Within HSE06 hybrid DFT, Zn_Al (12-fold site) in monoclinic Ir5Al6 (No. 12) (substituted fraction x = 1/18) is found to have a density of states within about 0.4 eV of the Fermi level of 0.188 states/eV per atom.

trigonal Au3In4Sn2 (No. 164) was studied in r²SCAN+SOC, where its density of states within about 0.4 eV of the Fermi level equals 0.341 states/eV per atom.

Within r²SCAN+SOC, Zn_Pt in cubic LaPtCu4 (No. 216) (substituted fraction x = 1/4) is found to have a density of states within about 0.4 eV of the Fermi level of 0.446 states/eV per atom.

Within GGA-PBEsol, Ti5Ga2C3 (R-3m) is found to have a density of states within about 0.4 eV of the Fermi level of 0.339 states/eV per atom.

A neutral Ti interstitial in TiMo3Te8 (P-6m2) (36-atom cell) was studied in r²SCAN+SOC, where its density of states within about 0.4 eV of the Fermi level equals 0.258 states/eV per atom.

Within r2SCAN meta-GGA, a neutral Cr vacancy in CrMnRuSb (F-43m) (32-atom cell) is found to have a density of states within about 0.4 eV of the Fermi level of 0.357 states/eV per atom, a spin polarisation near the Fermi level of 77.53 %, a net spin moment of the cell of 58.05 μB and a largest spin moment on one atom of 4.112 μB.

Tl_Ca× in cubic CaTl3 (No. 221) (supercell of 32 atoms) was studied in r2SCAN meta-GGA, where its density of states within about 0.4 eV of the Fermi level equals 0.502 states/eV per atom.

Within HSE12, In_i× in tetragonal Ca2AgIn8 (No. 123) (supercell of 44 atoms) is found to have a density of states within about 0.4 eV of the Fermi level of 0.327 states/eV per atom.

Lu_Ra× in cubic Ra2LuMoO6 (No. 225) (supercell of 40 atoms) was studied in PBEsol+U, where its density of states within about 0.4 eV of the Fermi level equals 0.439 states/eV per atom.

Within r²SCAN+rVV10, Vac_O× in trigonal BaPdSbO6 (No. 149) (supercell of 27 atoms) is found to have a density of states within about 0.4 eV of the Fermi level of 0.517 states/eV per atom.

Within optB88-vdW, a neutral O vacancy in Ti3InO (Cmcm) (30-atom cell) is found to have a density of states within about 0.4 eV of the Fermi level of 0.807 states/eV per atom.

Within mBEEF, Vac_In× in monoclinic Mg7In (No. 12) (supercell of 32 atoms) is found to have a density of states within about 0.4 eV of the Fermi level of 0.427 states/eV per atom.

Within r2SCAN meta-GGA, hexagonal YMn6Ge6 (No. 191) is found to have a density of states within about 0.4 eV of the Fermi level of 0.434 states/eV per atom, a spin polarisation near the Fermi level of -15.61 % and a largest spin moment on one atom of 2.491 μB. Experiment gives it an ordered moment of 1.98 μB (for Mn, 2 K, neutron diffraction).

Within r2SCAN meta-GGA, monoclinic LaCu2Ag2Si2 (No. 10) is found to have a density of states within about 0.4 eV of the Fermi level of 0.327 states/eV per atom and an energy of mixing from LaAg4Si2 and LaCu4Si2 in the Cmmm structure of 44.30 meV/atom.

Si_Mg× in cubic MgRh2Si (No. 225) (supercell of 32 atoms) was studied in DFT-LDA, where its density of states within about 0.4 eV of the Fermi level equals 0.510 states/eV per atom.

monoclinic Ir3RhSi4 (No. 6) was studied in r2SCAN meta-GGA, where its density of states within about 0.4 eV of the Fermi level equals 0.343 states/eV per atom.